Simulation summary

crystal	space group	expt.	functional	remark	result
Ir2MoIn	P4/mmm	-	r2SCAN meta-GGA	-	color coordinate L* 81; a* (CIELAB colour) -2; b* coordinate in CIELAB colour space 6; chroma (C*_ab) 7
tetragonal AlAu4Sr2Zn3	#115	-	r2SCAN meta-GGA	-	bulk modulus 76 GPa
orthorhombic ClO2Pa	#63	-	r2SCAN + spin-orbit coupling	-	valence-band spin splitting Δ_v 0.00 meV; valence-band spin-splitting strength α_v 0.00 eV Å; CB spin splitting 0.00 meV; coefficient α of the linear-in-k spin splitting in the conduction band 0.00 eV Å
Gd4Zr3O12	P-1	-	r2SCAN meta-GGA	-	second-order elastic constant C11 284 GPa; second-order elastic constant C12 132 GPa; second-order elastic constant C13 122 GPa; second-order elastic constant C22 234 GPa; second-order elastic constant C23 117 GPa; second-order elastic constant C33 247 GPa
parabrandtite (Ca2Mn(AsO4)2·2H2O)	-	-	r2SCAN+U	-	H–O nearest-neighbor distance 0.99 Å; As–O nearest-neighbor distance 1.67 Å; Mn–O nearest-neighbor distance 2.12 Å; Ca–O nearest-neighbor distance 2.33 Å
monoclinic copper selenite	#12	-	r2SCAN+U+rVV10	-	Se–O nearest-neighbor distance 1.69 Å; Cu–O nearest-neighbor distance 1.92 Å
tetragonal CoCuScSi2	#119	-	r2SCAN meta-GGA	-	magnetization M 0.27 μB per atom
orthorhombic C2PZr4	#63	-	r2SCAN meta-GGA	metallic, and in good metals electrons carry most of the heat	B/G 1.62; compressional wave velocity 7.14 km/s; transverse wave speed c_T 4.16 km/s; average acoustic velocity 4.61 km/s; θ_D 547 K; theoretical minimum κ_L 1.4 W/mK
triclinic Cr5InS8	#1	-	r2SCAN meta-GGA	-	main component V_zz of the EFG tensor at In 4.56 ×10²¹ V/m²; indium electric field gradient (EFG) asymmetry parameter 0.55; modulus of the indium nuclear quadrupole coupling e²Qq/h 85.1 MHz; highest In NQR frequency 13.8 MHz
K2Ag2NpTe4	C2/m	-	r2SCAN+rVV10	-	V/N 31.4 Å³/atom
trigonal Cl6NaRbTc	#163	-	r2SCAN+rVV10	-	electron DOS effective mass 14 m_0; 300 K effective density of conduction-band states N_C 1.3e+21 per cm³; energy difference from the first conduction band to the next with the same spin 0.00 eV; effective mass of a hole (m*_h) 6.3 m_0; density of states effective mass of holes 5.8 m_0; valence band effective density of states N_v at room temperature 3.5e+20 per cm³
ZrTiO4	I41md	ZrTiO4 (columbite-type (alpha-PbO2), disordered cations, Pbcn): bulk modulus 144 GPa (ceramic, 300 K, high-pressure x-ray diffraction)	r2SCAN meta-GGA	-	bulk modulus 223 GPa
monoclinic BaCsPTe4	#11	-	r2SCAN+rVV10	-	mean Bader effective charge Q_B of Cs 0.79 e; mean Bader effective charge Q_B of Ba 1.42 e; mean Bader effective charge Q_B of P -0.21 e; mean Bader effective charge Q_B of Te -0.50 e
orthorhombic EuIn4Ir	#63	-	r2SCAN meta-GGA	-	Eu 5d orbital occupancy per atom 1.8; barycentre of the filled part of the Eu 5d band referenced to the Fermi energy -2.63 eV; Eu 4f orbital occupancy per atom 6.8; barycentre of the filled part of the Eu 4f band referenced to the Fermi energy -0.34 eV; Ir 5d orbital occupancy per atom 8.2; barycentre of the filled part of the Ir 5d band referenced to the Fermi energy -2.31 eV
tetragonal Ir12Mn3V	#123	-	r2SCAN meta-GGA	-	magnetic moment at the V site 0.18 μB
orthorhombic Co3Pt	#25	-	r2SCAN meta-GGA	-	average QTAIM atomic volume of Co 10.6 Å^3; average QTAIM atomic volume of Pt 16.6 Å^3
tetragonal CdPd2Yb2	#127	-	r2SCAN meta-GGA	-	absorption cross section per unit volume of a small sphere in water from 400 to 700 nm 27 μm²/μm³; absorption cross section per unit volume of a small sphere in water from 700 to 1350 nm 5.2 μm²/μm³
Zr4FeN2	Cmcm	-	r2SCAN meta-GGA	-	bulk modulus 174 GPa
YRh2Au	P4/mmm	-	r2SCAN meta-GGA	-	Y 4d orbital occupancy per atom 2.2; barycentre of the filled part of the Y 4d band referenced to the Fermi energy -2.77 eV; Rh 4d orbital occupancy per atom 8.4; barycentre of the filled part of the Rh 4d band referenced to the Fermi energy -1.89 eV; Au 5d orbital occupancy per atom 9.5; barycentre of the filled part of the Au 5d band referenced to the Fermi energy -4.83 eV
Na4Np3TiS8	R-3m	-	HSE06 hybrid DFT	-	calculated energy gap 0.93 eV
monoclinic CoF6LiSr	#14	-	r2SCAN+U	-	main component V_zz of the EFG tensor at Li -0.056 ×10²¹ V/m²; lithium electric field gradient (EFG) asymmetry parameter 0.28; modulus of the lithium nuclear quadrupole coupling e²Qq/h 0.055 MHz; highest Li NQR frequency 0.028 MHz; main component V_zz of the EFG tensor at Sr 2.19 ×10²¹ V/m²; strontium electric field gradient (EFG) asymmetry parameter 0.83
monoclinic C12H15FN2O4	#5	-	r2SCAN+rVV10 shifted to the HSE06 gap	-	long-wavelength index of refraction 1.70; high-frequency dielectric constant ε_∞ 2.90; real refractive index (589 nm) 1.73; birefringence Δn at long wavelengths 0.270; optical anisotropy Δn (589 nm) 0.310; Abbe's number 29
hexagonal AsGe2Ni6	#189	-	r2SCAN meta-GGA	-	bandwidth of hyperbolic dispersion 0.00 eV; mean imaginary part of the interband dielectric function from 800 to 2500 nm 33
monoclinic CrO12V5	#5	-	r2SCAN+U	-	magnetization M 0.39 μB per atom